DFT results

We ran PBE+D3 on Bi4PO4Br (C2/m) (remark: doubtful: the gap is so narrow that the bands may be inverted) and found that its direction-averaged hole mass m_h (harmonic mean) is 0.344 m_0.

When ordered HgS0.5Se0.5 (P3m1, #156) (+2.4% biaxial strain parallel to (0001)) is calculated with Stillinger-Weber (force field), the volume is 27 Å3/atom.

When ordered Al0.75Ga0.25H3 (R-3m, #166) is calculated with PBEsol+D3, the heat of formation is 0.0 eV/atom.

We ran PBE on Ba4ZrSn3O12 (Im-3m) and found that its calculated minimum vertical band gap is 2.230 eV.

We ran PBEsol on Heusler TaRu2Al (Fm-3m) (on the lattice of MoRu2Al) and found that its isotropic Poisson ratio (VRH) is 0.281, its aggregate compressional wave velocity V_P is 6.455 km/s, its transverse sound velocity v_t of the polycrystalline aggregate is 3.560 km/s and its Debye temperature (elastic) is 491.5 K.

When In6P5As (P-4m2) is calculated with SevenNet-0 (machine-learned potential), the softest optical mode frequency at q = 0 (negative if unstable) is 39.50 1/cm.

When ordered ZnSi0.5Ge0.5As2 (Pc, #7) is calculated with r²SCAN, the electron band mass is 0.28 m_0.

When Al4N3P (P-43m) is calculated with r²SCAN, the softest optical mode frequency at q = 0 (negative if unstable) is 254.6 1/cm.

We ran PBE+D3(BJ) on SbVSe4 (P-6m2) and found that its volumetric mass density is 6.062 g/cm³, its mean distance to the closest neighbouring atom is 2.654 Å, its lattice parameter along the a axis is 3.465 Å, its lattice parameter c is 12.87 Å and its mean distance d_avg of the 3 nearest atoms from the Se site is 2.654 Å.

When ordered Ga0.75Al0.25P0.875As0.125 (P3m1, #156) (+0.75% biaxial strain parallel to (0001)) is calculated with PBEsol, the volume is 21 Å3/atom.

We ran PET-OMat-S (machine-learned potential) on Cu2V2O7 (copper divanadate) (C2/m, #12) (+1.12% [100]/[010] shear strain) and found that its strain energy per atom is 0.045 meV per atom and its shear stress σ_s is 0.093 GPa.

We ran mBJ on ordered Ge0.5Si2.5N4 (Pm, #6) ([010] axis strained uniaxially by -1.5%) and found that its calculated band gap is 5.2 eV.

When Mg2RuRhNi4C2 (I4/mmm) is calculated with PET-OMat-S (machine-learned potential), the C44 is 75.20 GPa.

When Al5Cu (P-3m1, #164) ([0001] axis strained uniaxially by -1.5%) is calculated with PBEsol, the volume is 15 Å3/atom.

When ordered Sn0.5Ge0.25Si0.25O2 (C2/m, #12) is calculated with rigid-ion Morse (force field), the polycrystalline shear modulus in the Voigt-Reuss-Hill approximation is 120.6 GPa, the E_VRH is 309.3 GPa, the highest Γ-point phonon frequency of the simulation cell is 958.6 1/cm, the energy relative to the P2/m ordering is 14.14 meV per atom, the isotropic Poisson ratio (VRH) is 0.282 and the aggregate compressional wave velocity V_P is 8.004 km/s.

When trigonal tellurium (P3121, #152) (+1% biaxial strain parallel to (0001)) is calculated with PBEsol+D3(BJ), the volume is 32 Å3/atom. As measured, unstrained Te (P3121) has a volume of 33.94 Å³/atom (diffraction).